ordered GaAs0.2Sb0.8 [R3m] | GGA-PBEsol | atomic volume: 27.4 Å^3/atom
AlBAsSb [R3m] | DFT-LDA | atomic volume: 18.7 Å^3/atom
ordered Cd0.5Hg0.5Se0.5Te0.5 [R3m], at 1 GPa | GGA-PBE | theoretical energy band gap: 0.00 eV
tetragonal WSi2 | r2SCAN meta-GGA (remark: without LO-TO splitting) | top zone-centre optical mode: 452 cm-1; vs expt.: WSi2 (I4/mmm): highest zone-centre phonon = 450 cm⁻¹ (film, Raman scattering)
Ti3GeO8 [P3m1] | GGA-PBEsol | theoretical minimum direct band gap: 3.544 eV
W4VN5 [P-6m2], under biaxial strain of -1.5% in the (0001) plane | GGA-PBE | lattice parameter along the a axis: 2.813 Å | c lattice constant: 14.38 Å | mass per unit volume: 14.43 g/cm3 | mean distance to the closest neighbouring atom: 2.154 Å | shortest N–neighbor distance in the first coordination shell: 2.102 Å | longest N–X distance (X = first-shell neighbor): 2.226 Å
CrAl2F9 [P-3m1] | r2SCAN meta-GGA | maximum spin magnetic moment on a single atom: 2.840 Bohr magnetons
TiF3, nanosheet, ε_biax = +2% in plane | HSEsol | theoretical energy band gap: 2.70 eV